First-principles data

[Tersoff (force field)] 24R-silicon carbide (space group R3m), +1% biaxial strain in the (0001) plane: volume = 10.5 Å³/atom [experiment: unstrained SiC (24-layer polytype, R3m): volume 10.37 Å³/atom (diffraction)]
[GGA-PBEsol] HfSnO3 (space group Pm-3m), at 3 GPa: volume = 13.5 Å³/atom
[r2SCAN+rVV10] PbTiBa2O6 (space group Amm2), -4.5% uniaxial strain along [100]: volume = 14.3 Å³/atom
[SevenNet-0 (machine-learned potential)] ordered ZnS0.5Se0.5 (space group Cm): volume = 21.9 Å³/atom
[r²SCAN] RhNiAl2 (space group P4/mmm): volume = 12.5 Å³/atom
[PET-MAD-S 1.6 (machine-learned potential)] ordered Si0.5Sn0.5 (space group P-3m1): volume = 27.0 Å³/atom
[PET-OMat-S (machine-learned potential)] Ni2CoMn (space group Pmmm), -3.6% uniaxial strain along [100]: volume = 11.1 Å³/atom
[GGA-PBEsol] ordered GaHf0.5Zr0.5P2F (space group Imm2), at 8 GPa: volume = 15.3 Å³/atom
[LDA] ordered Sn0.25Ge0.375Si0.375 (space group R3m): volume = 24.3 Å³/atom
[PET-MAD-S 1.6 (machine-learned potential)] Ti3NiSi4 (space group Pm): volume = 14.1 Å³/atom
[PET-OMat-S (machine-learned potential)] WMoSi4 (space group P2), +1% biaxial strain in the (100) plane: volume = 13.8 Å³/atom
[GGA-PBEsol] ZnCoTe2 (space group R3m), +1.5% uniaxial strain along [1-100]: volume = 25.1 Å³/atom
[GGA-PBE] TaPb2LaO6 (space group R-3), R-3 order with 73% unlike pairs: volume = 15.9 Å³/atom
[PBE+D3] B2PN (space group P-4m2), -0.8% biaxial strain in the (001) plane: volume = 8.6 Å³/atom
[PBE+D3(BJ)] ZnSnO2 (space group Pm): volume = 18.2 Å³/atom
[PBEsol+D3(BJ)] MgCdPI (space group P3m1), +1% biaxial strain in the (0001) plane: volume = 28.9 Å³/atom
[GGA-PBEsol] ordered Sn0.25Ge0.75Se (space group Cm): volume = 22.9 Å³/atom
[GGA-PBE] ordered Hf0.5Zr0.5Mo2 (space group F-43m): volume = 18.3 Å³/atom
[GGA-PBEsol] ordered PbZr0.5Ti0.5O3 (space group I4/m), -1% biaxial strain in the (110) plane: volume = 12.8 Å³/atom
[GGA-PBE] NiCo5Fe6 (space group Pmmm), +0.8% uniaxial strain along [010]: volume = 11.5 Å³/atom
[SevenNet-l3i5+D3(BJ) (machine-learned potential)] 1T-HfS2 (space group P-3m1): volume = 21.6 Å³/atom
[SevenNet-0 (machine-learned potential)] iron selenide (FeSe) (space group Fm-3m), at 3 GPa: volume = 15.9 Å³/atom [experiment: FeSe (P4/nmm) at ambient pressure: volume 19.68 Å³/atom (293 K, diffraction)]
[GGA-PBEsol] RbAu4Al6 (space group P-6m2): volume = 18.4 Å³/atom
[GGA-PBEsol] cobalt aluminide (CoAl) (space group R-3m), -2% biaxial strain in the (0001) plane: volume = 11.6 Å³/atom